Computed values

ordered Si0.5Sn0.25Ge0.25 in P31m, ε_biax = -3% in the (0001) plane / SevenNet-0 (machine-learned potential) / average volume per atom: 23.7 Å³/atom
Mo7Co in Cmmm / DFT-PBEsol / average volume per atom: 14.8 Å³/atom
double perovskite Ba2ScNbO6, ε_biax = +0.8% in the (001) plane / DFT-PBEsol / average volume per atom: 13.9 Å³/atom
face-centered cubic titanium / GFN1-xTB (tight binding) / isotropic shear modulus μ (Hill approximation): 63.19 GPa / Young's modulus (Voigt–Reuss–Hill average): 166.9 GPa / energy with respect to the hexagonal close-packed structure: -12.78 meV/atom / Poisson's ratio (Hill): 0.321 / speed of sound (longitudinal, polycrystalline): 7.423 km s⁻¹ / transverse acoustic velocity v_T in polycrystalline form: 3.814 km s⁻¹ [observed: Ti (P63/mmc): shear modulus 44.8 GPa (polycrystal, annealed), Young's modulus 115.7 GPa (isotropic), Poisson's ratio 0.321 (isotropic), longitudinal speed of sound 6.16 km/s (polycrystal), transverse speed of sound 3.125 km/s (polycrystal, 295 K)]